Computed values

[PET-OMAD-S (machine-learned potential)] Bi2Se3 (Pnma), at 1.5 GPa: volume = 26.4 Å³ per atom [expt.: Bi2Se3 (Pnma) at ambient pressure: volume = 28.11 Å³/atom (diffraction)]
[Tersoff (force field)] zinc-blende SiGe (F-43m), +1% uniaxial strain along [111]: volume = 21.4 Å³ per atom
[PET-OMat-S (machine-learned potential)] HfMn6Sn6 (P6/mmm), ε_[0001] = -1.5%, uniaxial: volume = 17.3 Å³ per atom
[PBEsol] diamond (C): volume = 5.7 Å³ per atom [expt.: volume = 5.67 Å³/atom (313 K, diffraction)]
[r2SCAN] Sn5C4Ge (Imm2): volume = 18.2 Å³ per atom
[PBEsol] Hf2NbN3 (Immm): volume = 11.1 Å³ per atom
[Stillinger-Weber (force field)] Hg5S2Se2Te (Imm2): volume = 27.9 Å³ per atom
[PET-MAD-S 1.6 (machine-learned potential)] alpha-Si3N4: volume = 10.4 Å³ per atom [expt.: volume = 10.49 Å³/atom (diffraction)]
[rigid-ion Morse (force field)] SiO2 (P213): volume = 14.2 Å³ per atom [expt.: volume = 15.29 Å³/atom (diffraction)]
[PBEsol] WAs (I41md): volume = 16.0 Å³ per atom
[SevenNet-0 (machine-learned potential)] HfZr2SiO8 (Pmm2): volume = 10.9 Å³ per atom
[LDA] CsI (Fm-3m): volume = 52.5 Å³ per atom [expt.: CsI (Pm-3m): volume = 47.62 Å³/atom (diffraction)]
[PBEsol] Hf2ZrO6 (I4/mmm), under 8 GPa: volume = 10.4 Å³ per atom
[r2SCAN] CdHg5S6 (P1): volume = 24.6 Å³ per atom
[MACE-MPA-0 (machine-learned potential)] EuGe2-type CaSi2: volume = 21.2 Å³ per atom [expt.: volume = 22.25 Å³/atom (diffraction)]
[PET-OMat-S (machine-learned potential)] Fe4N (P-43m): volume = 10.9 Å³ per atom [expt.: volume = 10.89 Å³/atom (diffraction)]